Computed values

PET-OMAD-S (machine-learned potential) predicts that TiNb3Al4 in Pm has a bulk elastic modulus of 132 GPa.
DFT (PBEsol) predicts that Mg4PdSn in I422 has a bulk elastic modulus of 59 GPa.
hybrid DFT (HSE06) gives Sc2TiGaO in P4/mmm a bulk elastic modulus of 113 GPa.
DFT (PBEsol) predicts that AgHg2GaTe4 in I-42m has a bulk elastic modulus of 45 GPa.
DFT (r2SCAN) predicts that EuLa2O4I in P4/mmm has a bulk elastic modulus of 59 GPa.
DFT (PBEsol) predicts that TaRh2Cu in P4/mmm has a bulk elastic modulus of 257 GPa.
DFT (PBEsol) predicts that CdHg2In3Sb3Te3 in Cm has a bulk elastic modulus of 42 GPa.
DFT (PBEsol) gives Mg2SrS3 in P-3m1 a bulk elastic modulus of 68 GPa.
DFT (PBEsol) predicts that TiIrPtNi in Pmmm has a bulk elastic modulus of 268 GPa.
DFT (PBEsol) gives ordered Cd0.5Zn0.5S0.25Te0.75 in P3m1 a bulk elastic modulus of 47 GPa.
PET-OMat-S (machine-learned potential) predicts that ordered Al0.5In0.5GaNAs in Pm has a bulk elastic modulus of 91 GPa.
rVV10 predicts that Sn2ZrS3Te3 in P3m1 has a bulk elastic modulus of 30 GPa.
DFT (PBEsol) predicts that Sr2BiInS5 in Cmc2_1 has a bulk elastic modulus of 47 GPa.
DFT (PBEsol) predicts that LiBaScAs2 in I-4m2 has a bulk elastic modulus of 45 GPa.
HSE12s+SOC gives CaLiLuIn in F-43m a bulk elastic modulus of 40 GPa.
MACE-MPA-0+D3(BJ) (machine-learned potential) predicts that BeCdGeS4 in I-4 has a bulk elastic modulus of 52 GPa.
SevenNet-l3i5 (machine-learned potential) gives MnCo5Pt2 in I4/mmm a bulk elastic modulus of 177 GPa.
DFT (PBEsol) gives zincblende MgSe a bulk elastic modulus of 48 GPa. As measured, MgSe (Fm-3m) has a bulk modulus of 62.8 GPa (powder, energy-dispersive X-ray diffraction under pressure).
DFT (LDA) predicts that PbAt2 in P63mc has a bulk elastic modulus of 17 GPa.
hybrid DFT (HSE06) gives Pt4GeSi in P4/mmm a bulk elastic modulus of 212 GPa.
DFT (PBEsol) predicts that VRuFe4 in F-43m (remark: doubtful) has a bulk elastic modulus of 237 GPa.
PET-MAD-S 1.6 (machine-learned potential) predicts that Cs2TiBr5I in I4mm has a bulk elastic modulus of 11 GPa.
GFN1-xTB (tight binding) gives Ti4WC4 in I4/m a bulk elastic modulus of 255 GPa.
MACE-MPA-0+D3(BJ) (machine-learned potential) gives TaS2H in R3m a bulk elastic modulus of 53 GPa.